Computed values

Within r²SCAN, Sc<sub>5</sub>Pt<sub>3</sub> (space group P6<sub>3</sub>/mcm, #193) is found to have a formation energy of -1.1 eV atom⁻¹. Within r²SCAN, ScU<sub>4</sub>N<sub>5</sub> (space group I4/mmm, #139) is found to have a formation energy of -1.6 eV atom⁻¹. HoZrAl<sub>4</sub> (space group F-43m, #216) was studied in r²SCAN, where its formation energy equals -0.6 eV atom⁻¹. Within r²SCAN, Ca<sub>2</sub>IrSi (space group Amm2, #38) is found to have a formation energy of -0.6 eV atom⁻¹. Co<sub>4</sub>Pd<sub>3</sub> (space group I4/mmm, #139) was studied in r²SCAN, where its formation energy equals 0.0 eV atom⁻¹. Ti<sub>4</sub>AgGaC<sub>2</sub> (space group P-6m2, #187) was studied in r²SCAN, where its formation energy equals -0.7 eV atom⁻¹. Within PBEsol, Y5Ni2 (space group C2/c) is found to have a formation energy of -0.3 eV atom⁻¹. BaCu2S2 (space group Pnma) was studied in r²SCAN, where its formation energy equals -1.1 eV atom⁻¹. Within HSE06, NdCrO<sub>3</sub> (space group Pnma, #62) is found to have a formation energy of -3.0 eV atom⁻¹. Within r²SCAN, Li<sub>2</sub>CuGe<sub>2</sub> (space group R-3m, #166) is found to have a formation energy of -0.1 eV atom⁻¹. TaPd<sub>4</sub>Au<sub>4</sub> (space group I4/mmm, #139) was studied in r²SCAN, where its formation energy equals -0.3 eV atom⁻¹. Within HSE06, AgZnGaTe3 (space group I-42d) is found to have a formation energy of -0.5 eV atom⁻¹. Within r²SCAN, La12P4HS8 (space group Pmm2) (no spin) is found to have a formation energy of -2.2 eV atom⁻¹. Within r²SCAN, Sr<sub>2</sub>Pd<sub>6</sub>As (space group Immm, #71) (ISPIN = 1) is found to have a formation energy of -0.7 eV atom⁻¹. Within r2SCAN+rVV10, Tl<sub>2</sub>Te<sub>3</sub> (space group Cc, #9) is found to have a formation energy of -0.2 eV atom⁻¹. Measurements on Tl2Te3 (C2/c) find a formation enthalpy of -90.2 kJ/mol (at 298 K, by electromotive force measurements). Within r²SCAN, Rb<sub>2</sub>Ba<sub>6</sub>Sb<sub>5</sub>HO (space group I4/mcm, #140) is found to have a formation energy of -1.3 eV atom⁻¹. Fe<sub>3</sub>AlSi<sub>2</sub> (space group P6/mmm, #191) was studied in r²SCAN, where its formation energy equals -0.2 eV atom⁻¹. CePd2Al (space group Pnma, orthorhombic) was studied in r²SCAN, where its formation energy equals -0.9 eV atom⁻¹. Within HSEsol, PbMg<sub>12</sub>Zn<sub>11</sub>Se<sub>24</sub> (space group Pm, #6) is found to have a formation energy of -1.1 eV atom⁻¹. cubic spinel ZnIn<sub>2</sub>O<sub>4</sub> was studied in r²SCAN, where its formation energy equals -1.8 eV atom⁻¹. BaTa<sub>2</sub>O<sub>6</sub> (space group P-31m, #162) was studied in B3LYP, where its formation energy equals -3.3 eV atom⁻¹. Within r²SCAN, Co3Al2Si (space group P-3m1) is found to have a formation energy of -0.5 eV atom⁻¹. Within HSEsol, KCu<sub>2</sub>S<sub>3</sub> (space group P2<sub>1</sub>/c, #14) is found to have a formation energy of -0.5 eV atom⁻¹. Within r2SCAN+U+rVV10, USb<sub>2</sub>O<sub>6</sub> (space group C2/m, #12) is found to have a formation energy of -2.3 eV atom⁻¹.